{"formula": "tetragonal Ti2WRu", "sg": "P4/mmm", "case": "neutral ruthenium on the tungsten site, 32-atom simulation cell", "xc": "PBEsol", "density of states within about 0.4 eV of the Fermi level [states/eV per atom]": 0.742}
{"formula": "tetragonal La2Pd3AgP4", "sg": "P-4m2", "case": "arsenic dopant on a phosphorus site (site 3 of 3), doped with 25% arsenic", "xc": "optB86b-vdW", "density of states within about 0.4 eV of the Fermi level [states/eV per atom]": 0.357}
{"formula": "trigonal HfZrCN", "sg": "P3m1", "xc": "PBEsol", "elastic constant C33 [GPa]": 526.2, "elastic constant C44 [GPa]": 120.7, "Poisson's ratio (Hill average)": 0.248, "longitudinal speed of sound in a polycrystal [km/s]": 6.647, "transverse speed of sound in a polycrystal [km/s]": 3.847, "elastic Debye temperature [K]": 554.4}
{"formula": "orthorhombic IrGe(100)", "sg": "Pnma", "case": "11.1 Å thick", "xc": "HISS+SOC", "computed band gap [eV]": 0.00, "experiment": "bulk IrGe (Pnma): band gap = 0 eV (a metal, no gap)"}